Task: estimate the DFT-LDA result for monoclinic Ti$_4$Cd$_2$SiC (space group P2/m, No. 10) (1/1 SL).
Answer: reflectivity at 589 nm 52.91 %, refractive index at 589 nm 3.020, optical constant k at λ = 589 nm 3.081, refractive index at 193 nm 1.023 and optical constant k at λ = 193 nm 2.152

Task: estimate the GGA-PBEsol result for orthorhombic InPdNb$_4$ (space group Cmmm, No. 65).
Answer: formation energy -0.20 eV/atom

Task: estimate the r2SCAN+rVV10 result for monoclinic PbSnO$_2$ (space group Pm, No. 6) (3/3 SL) (remark: doubtful).
Answer: average electron effective mass 0.35 mₑ

Q: What does GGA-PBEsol give for monoclinic ordered Sc$_{0.5}$In$_{0.25}$Al$_{0.25}$N (space group Pm, No. 6)?
A: The Debye temperature derived from elastic moduli is 479.9 K.

Q: What does r2SCAN meta-GGA give for monoclinic NiPt$_2$Hf$_3$ (space group P2$_1$/m, No. 11)?
A: The average volume per atom is 17.8 Å³/atom.

Task: estimate the HSE06 hybrid DFT result for orthorhombic TlRbF$_2$ (space group Pmmn, No. 59) (2/2 SL).
Answer: calculated energy gap 4.52 eV

Task: estimate the SevenNet-l3i5+D3(BJ) (machine-learned potential) result for rhombohedral GaInSe$_3$ (space group R3m, No. 160).
Answer: elastic tensor component C$_{44}$ 8.10 GPa and Voigt-Reuss-Hill Poisson ratio ν$_{VRH}$ 0.316

Q: What does HSE06 hybrid DFT give for hexagonal Pt$_3$Ta (space group P$\bar{6}$m2, No. 187)?
A: The formation energy is -0.42 eV/atom.

Task: estimate the PET-OMat-S (machine-learned potential) result for CoNiInBi (space group Pmn21).
Answer: average volume per atom 18.3 Å³/atom

Q: What does r2SCAN meta-GGA give for MoP (space group P-6m2)?
A: The average DOS within approximately ±0.4 eV of the Fermi level is 0.385 states/eV per atom.

Task: estimate the BEEF-vdW result for tetragonal AuTa$_3$ (space group P4/mmm, No. 123).
Answer: calculated energy gap 0.00 eV
When AuTa3 (A15, Pm-3n) is measured, the band gap is 0 eV (a metal, no gap).

Q: What does r2SCAN meta-GGA give for orthorhombic Co$_4$DyLaB$_2$C$_2$ (space group Amm2, No. 38) (1/1 SL) (remark: not the ground state)?
A: The average DOS within approximately ±0.4 eV of the Fermi level is 0.514 states/eV per atom, the spin polarisation near the Fermi level is -23.08 % and the largest local magnetic moment (spin contribution) is 4.609 μB.

Q: What does WC give for trigonal ordered YIn$_{0.5}$Ga$_{0.5}$CO (space group P3m1, No. 156) (2/2 SL) (remark: doubtful: it includes the strain energy of another functional's geometry)?
A: The formation energy is -1.34 eV/atom.

Task: estimate the optPBE-vdW result for tetragonal AlPt$_2$ (space group I4/mmm, No. 139).
Answer: elastic tensor component C$_{33}$ 235.4 GPa, elastic tensor component C$_{44}$ 56.82 GPa, Voigt-Reuss-Hill Poisson ratio ν$_{VRH}$ 0.372, longitudinal wave speed c$_L$ in a polycrystal 4.155 km/s, S-wave velocity of the polycrystalline material 1.873 km/s and Debye temperature derived from elastic moduli 254.4 K

Task: estimate the DFT-LDA result for orthorhombic ordered TiTa$_{0.5}$Nb$_{0.5}$ (space group Pmm2, No. 25) (1/1 SL).
Answer: average DOS within approximately ±0.4 eV of the Fermi level 1.487 states/eV per atom

Q: What does SG4 give for monoclinic BiPdCs$_2$Sb (space group C2/m, No. 12) (2/2 SL) (remark: doubtful: differences from other cells or methods may come from unequal k-meshes, smearings or other settings)?
A: The average volume per atom is 38.4 Å³/atom.

Task: estimate the MS-B86bl result for a free-standing 2D crystal of Ni$_3$GeTe$_2$ (bilayer, one layer rotated by 180°, Te directly above Te).
Answer: calculated energy gap 0.00 eV

Task: estimate the r2SCAN meta-GGA result for tetragonal ZrScN$_2$ (space group P4/mmm, No. 123).
Answer: theoretical density 5.806 g/cm³, average distance from each atom to its closest neighbor 2.271 Å, unit cell dimension a 3.215 Å, unit cell dimension c 4.542 Å and average distance from Zr to its 6 nearest neighbors 2.273 Å

Task: estimate the GGA-PBEsol result for monoclinic ordered ReAl$_{0.5}$Ga$_{0.5}$Si (space group P2$_1$/m, No. 11) (2/2 SL) (remark: doubtful: the gap is so narrow that the bands may be inverted).
Answer: orientationally averaged effective hole mass (harmonic average) 0.243 mₑ

Task: estimate the r2SCAN meta-GGA result for rhombohedral ordered Hf$_2$In$_{0.5}$Ga$_{0.5}$C (space group R$\bar{3}$m, No. 166) (1/1 SL).
Answer: average volume per atom 16.8 Å³/atom

Q: What does PBEsol+DMFT give for rhombohedral Ti$_2$CdC (space group R$\bar{3}$m, No. 166)?
A: The largest screened d-shell local moment in the paramagnetic phase is 0.076 μB, the largest instantaneous d-shell magnetic moment is 1.579 μB and the quasiparticle mass enhancement 1/Z is 1.103.

Q: What does GGA-PBEsol give for Sc3Zr (space group P21/m)?
A: The average volume per atom is 23.2 Å³/atom.

Q: What does rev-vdW-DF2 give for a free-standing 2D crystal of InSb$_2$Te$_4$ (bilayer, parallel stacking, Te over Te)?
A: The WF is 4.84 eV.

Q: What does PET-MAD-S 1.6 (machine-learned potential) give for tetragonal AuTiGeSi (space group P4/nmm, No. 129)?
A: The average volume per atom is 16.1 Å³/atom.

Task: estimate the PET-OMat-S (machine-learned potential) result for Hf2Ta2InGa (space group P2/c) (2 + 2 superlattice).
Answer: formation energy -0.08 eV/atom

Task: estimate the DFT-LDA result for hexagonal Al$_2$PdNiMg$_4$ (space group P$\bar{6}$m2, No. 187) (1/1 SL).
Answer: average DOS within approximately ±0.4 eV of the Fermi level 0.342 states/eV per atom

Q: What does GGA-PBEsol give for tetragonal CuRh$_4$ (space group I4/mmm, No. 139)?
A: The average DOS within approximately ±0.4 eV of the Fermi level is 1.281 states/eV per atom.

Task: estimate the HSE06 hybrid DFT result for HfTaW2Si2 (space group Fmm2).
Answer: average DOS within approximately ±0.4 eV of the Fermi level 0.517 states/eV per atom

Task: estimate the r2SCAN meta-GGA result for orthorhombic AlScTe$_3$ (space group Pmm2, No. 25) (2/2 SL).
Answer: orientationally averaged effective hole mass (harmonic average) 0.745 mₑ

Task: estimate the GGA-PBEsol result for orthorhombic SnAg$_3$ (space group Imm2, No. 44).
Answer: average volume per atom 18.3 Å³/atom
Measurements on SnAg3 (Pmmn) find a volume of 18.49 Å³/atom (diffraction).

Q: What does GGA-PBEsol give for YLuGe2 (space group Pmma) (1 + 1 superlattice)?
A: The formation energy is -0.91 eV/atom.

Q: What does HSE06 hybrid DFT give for tetragonal GaNi$_4$FeMnSi (space group P4/mmm, No. 123) (3/3 SL) (remark: doubtful: it includes the strain energy of another functional's geometry)?
A: The formation energy is -0.40 eV/atom.